{"compound": "wurtzite indium phosphide", "space_group": "P6_3mc, no. 186", "system": "-0.8% uniaxial strain along [1-100]", "method": "PBE", "calculated smallest direct gap [eV]": 0.405, "lab value": "InP (P63mc): band gap = 1.42 eV (nanostructure, 300 K, photoluminescence)"}